Simulation summary

With HSE06, we obtain for Al<sub>2</sub>Se<sub>3</sub> (P-3m1, No. 164) a calculated lowest direct bandgap of 1.90 eV. Measurements on Al2Se3 (wurtzite, P63mc) find a band gap of 3.1 eV (298 K).
With r2SCANh, we obtain for HgZnS<sub>2</sub> (R3m, No. 160) a calculated lowest direct bandgap of 1.36 eV, a calculated E<sub>gap</sub> with SO coupling of 1.36 eV, a mass per unit volume of 6.08 g/cm3 and a decomposition energy (negative if stable) of 49 meV atom⁻¹.
With HSE06, we obtain for Ag<sub>2</sub>PbTeS<sub>2</sub> (Imm2, No. 44) a calculated lowest direct bandgap of 0.13 eV and a calculated E<sub>gap</sub> with SO coupling of 0.14 eV.
With HSE06, we obtain for BaTeS<sub>3</sub> (Pnma, No. 62) a calculated lowest direct bandgap of 2.91 eV.
Calculations on CaWO4 (P2/c) with HSE06 yield a calculated lowest direct bandgap of 5.30 eV, a mass per unit volume of 6.16 g/cm3 and a decomposition energy (negative if stable) of 26 meV atom⁻¹. As measured, CaWO4 (scheelite, I41/a) has a density of 6.115 g/cm³ (X-ray).
Calculations on Y2ZrO5 (Pnma) with PBE0 yield a calculated lowest direct bandgap of 5.46 eV, a mass per unit volume of 6.19 g/cm3 and a decomposition energy (negative if stable) of 50 meV atom⁻¹.
With HSE06, we obtain for defect chalcopyrite CdAl<sub>2</sub>Se<sub>4</sub> a calculated lowest direct bandgap of 3.08 eV. Experimentally, it has a band gap of 3.08 eV (13 K, optical energy gap).
Calculations on VOCl (Pmmn) with HSE06 yield a calculated lowest direct bandgap of 3.11 eV. As measured, VOCl (Pmmn) has a band gap of 2.0 eV.
With HSE06, we obtain for Hf<sub>2</sub>N<sub>2</sub>S (P-3m1, No. 164) a calculated lowest direct bandgap of 2.99 eV and a calculated E<sub>gap</sub> with SO coupling of 1.76 eV.
Calculations on ThHOCl (P-3m1) with HSE06+D3 yield a calculated lowest direct bandgap of 4.45 eV, a calculated E<sub>gap</sub> with SO coupling of 4.34 eV, a mass per unit volume of 7.10 g/cm3 and a decomposition energy (negative if stable) of 54 meV atom⁻¹.
With HSE06, we obtain for Dy<sub>2</sub>CdS<sub>4</sub> (Fd-3m, No. 227) (remark: 4f levels left out) a calculated lowest direct bandgap of 2.02 eV and a calculated E<sub>gap</sub> with SO coupling of 1.97 eV. When Dy2CdS4 (Fd-3m) is measured, the band gap is 2.5 eV (spinel).
Calculations on layered Cs<sub>3</sub>Sb<sub>2</sub>I<sub>9</sub> with HSE06 yield a calculated lowest direct bandgap of 1.87 eV.